Computed values

Formula	Symmetry	System	measured	Method	Remark	Result
β-tin selenide	-	-	SnSe (Pnma): smallest direct gap = 1.3 eV (bulk)	GGA-PBEsol	doubtful: the k-points may have missed a band edge, or a crossing of bands	calculated smallest direct gap 0.476 eV
monoclinic GST	#8	+3% strain along [001], no Poisson relaxation	unstrained Ge2Sb2Te5 (amorphous): optical gap = 0.7 eV (Tauc gap, r = 2, approximate, Tauc plot)	HSE	doubtful: the gap is so narrow that the bands may be crossed or inverted	calculated band gap 0.07 eV
orthorhombic Cu<sub>6</sub>SiSn	#25	-1.2% axial strain in the [010] direction	-	AM05	-	density of states within about 0.2 eV of the Fermi level 0.242 states/eV per atom; energy relative to the unstrained cell 0.584 meV/atom; uniaxial stress, positive in tension -1.069 GPa
alpha-silicon nitride	#159	-	volume = 10.49 Å³/atom (diffraction)	SevenNet-0 (machine-learned potential)	-	volume 10.7 Å³/atom
Sn5ZnO6	Pmm2	-1% uniaxial strain along [010]	-	r2SCAN+D3(BJ)	-	longest distance from Zn to its first shell of neighbours 2.013 Å; mean transverse strain 0.494 %
hexagonal GaInSe<sub>2</sub>	#187	+0.8% isotropic strain within the (0001) plane	-	PBEsol+D3(BJ)	-	calculated smallest direct gap 0.389 eV
trigonal HfN<sub>2</sub>Zr	#156	-	-	WC	-	density of states within about 0.4 eV of the Fermi level 0.255 states/eV per atom
zinc-blende CdTe	F-43m	-	band gap = 1.4 eV (zincblende)	B3LYP	-	calculated band gap 1.90 eV
rhombohedral Fe<sub>2</sub>LiMn<sub>3</sub>O<sub>8</sub>	#160	-	-	GGA-PBE	-	net moment 0.86 μB/atom
tetragonal MgO<sub>4</sub>Y<sub>2</sub>	#139	-	-	PET-OMat-S (machine-learned potential)	-	volume 12.2 Å³/atom
orthorhombic CoGe<sub>2</sub>O<sub>7</sub>Y	#67	-	-	PBE+U	-	largest spin moment on one atom 1.960 μB
rhombohedral Cd<sub>2</sub>IP	#160	+1.5% isotropic strain within the (0001) plane	-	GGA-PBEsol	-	lattice constant a 4.405 Å; lattice constant c 22.40 Å; density 5.065 g/cm³; mean distance to the nearest neighbour 2.598 Å; shortest distance from P to its first shell of neighbours 2.437 Å; longest distance from P to its first shell of neighbours 2.546 Å
monoclinic HfSSe	#10	-1.5% isotropic strain within the (100) plane	-	PBE+D3(BJ)	without LO-TO splitting	top optical phonon 317 cm-1
IrPtSi2	Pmm2	-	-	GGA-PBEsol	-	energy of formation -0.63 eV/atom
orthorhombic PdPtSn<sub>2</sub>	#31	-	-	GGA-PBEsol	-	density of states within about 0.2 eV of the Fermi level 0.249 states/eV per atom
tetragonal HfN<sub>3</sub>Nb<sub>2</sub>	#123	P = 3 GPa	-	GGA-PBEsol	-	volume 10.7 Å³/atom
tetragonal S<sub>2</sub>Se<sub>2</sub>TeZn<sub>5</sub>	#119	+1% axial strain in the [001] direction	-	Stillinger-Weber (force field)	-	volume 22.9 Å³/atom
SrCl2	Pnnm	-	SrCl2 (cubic, Fm-3m): formation enthalpy = -828.9 kJ/mol (298 K)	GGA-PBEsol	-	energy of formation -2.50 eV/atom
monoclinic AsIn<sub>8</sub>N<sub>7</sub>	#8	-	-	AM05	-	density of states within about 0.4 eV of the Fermi level 0.057 states/eV per atom
orthorhombic Co<sub>2</sub>CuNi	#25	-	-	PET-OMat-S (machine-learned potential)	without LO-TO splitting	top optical phonon 284 cm-1
zinc-blende SiGe	F-43m	-	-	GFN1-xTB (tight binding)	-	shear modulus (Hill average) 38.83 GPa; Young's modulus (Hill average) 99.60 GPa; elastic constant C11 114.0 GPa; elastic constant C12 57.41 GPa; elastic constant C44 48.00 GPa
monoclinic B<sub>8</sub>CuMn	#12	P = 1.5 GPa	-	GGA-PBEsol	-	net moment 0.05 μB/atom
orthorhombic AuMn<sub>2</sub>	#63	-	-	r²SCAN	doubtful: it includes the strain energy of another functional's geometry	energy of formation -0.10 eV/atom
trigonal AlCu<sub>2</sub>O<sub>4</sub>Sc	#164	-	-	GGA-PBE	-	elastic constant C33 434.5 GPa; elastic constant C44 26.74 GPa; hole mass (harmonic mean over directions) 1.776 m_e